DFT results

elpasolite ScNaCs2F6 (Fm-3m) by r2SCAN0 → computed minimum direct energy gap 10.82 eV, volumetric mass density 4.38 g cm⁻³, energy relative to competing phases -34 meV atom⁻¹
RuTiLiSb (F-43m) by DFT-HSE06 → computed minimum direct energy gap 2.10 eV
Lu2SrO2F4 (Aea2) by DFT-HSE06 → computed minimum direct energy gap 6.62 eV
SnLa2O2S3 (Pnma) by DFT-HSE06 → computed minimum direct energy gap 2.84 eV, computed band gap with SOC 2.79 eV
TlAgTe2 (I-42d) by DFT-HSE06 → computed minimum direct energy gap 0.11 eV, volumetric mass density 6.69 g cm⁻³, energy relative to competing phases 7 meV atom⁻¹
Bi4Ni3Th3 (I-43d) by DFT-HSE06 → computed minimum direct energy gap 1.18 eV
HgAgSBr (Pmma) by HSE06+D3 → computed minimum direct energy gap 2.72 eV, volumetric mass density 6.74 g cm⁻³ [expt.: HgAgSBr (orthorhombic): density 6.59 g/cm³ (X-ray density)]
CuBaRbC4 (I4mm) by DFT-HSE06 → computed minimum direct energy gap 3.55 eV, volumetric mass density 3.20 g cm⁻³
BaPbSiO6Se (Cm) by DFT-HSE06 → computed minimum direct energy gap 4.50 eV
Hf2SnO6 (P21/c) by r2SCANh → computed minimum direct energy gap 5.03 eV, computed band gap with SOC 4.98 eV, volumetric mass density 9.10 g cm⁻³, energy relative to competing phases 45 meV atom⁻¹
alpha-lithium zirconium phosphate by DFT-r2SCAN → computed minimum direct energy gap 4.92 eV
Cu2BaO2 (I41/amd) by DFT-HSE06 → computed minimum direct energy gap 2.60 eV, volumetric mass density 5.92 g cm⁻³, energy relative to competing phases -70 meV atom⁻¹
Fe3NaK2Se4 (C2) by DFT-r2SCAN → computed minimum direct energy gap 0.71 eV
antifluorite K2PtCl6 (Fm-3m) by HSEsol → computed minimum direct energy gap 3.23 eV, computed band gap with SOC 3.10 eV, volumetric mass density 3.50 g cm⁻³, energy relative to competing phases -142 meV atom⁻¹ [expt.: density 3.499 g/cm³]
antimony trioxide (C2/c) by DFT-HSE06 → computed minimum direct energy gap 3.46 eV [expt.: Sb2O3 (Pccn): band gap 3.32 eV (powder, UV-Vis diffuse reflectance)]
AlGa2Te3 (C2/m) by DFT-HSE06 → computed minimum direct energy gap 1.63 eV
LiBa4CuO10C2 (I-42m) by DFT-r2SCAN → computed minimum direct energy gap 1.95 eV
w-boron nitride by DFT-HSE06 → computed minimum direct energy gap 9.95 eV [expt.: BN (hexagonal (layered), P63/mmc): smallest direct gap 6.42 eV (film, 300 K, photocurrent excitation spectroscopy)]
mercuric chloride (P-3m1) by rev-vdW-DF2 → computed minimum direct energy gap 2.04 eV [expt.: HgCl2 (Pnma): optical gap 4.45 eV (300 K, optical absorption edge)]
Y3TlSe5 (P21/m) by DFT-HSE06 → computed minimum direct energy gap 2.12 eV
rubidium cadmium bromide (P63/mmc) by DFT-HSE06 → computed minimum direct energy gap 3.97 eV
vacancy-ordered double perovskite Cs2PdBr6 (Fm-3m) by DFT-HSE06 → computed minimum direct energy gap 1.53 eV
InAsF6 (R-3) by DFT-HSE06 → computed minimum direct energy gap 4.76 eV
CsLuHf2O6 (P-3m1) by DFT-HSE06 → computed minimum direct energy gap 4.37 eV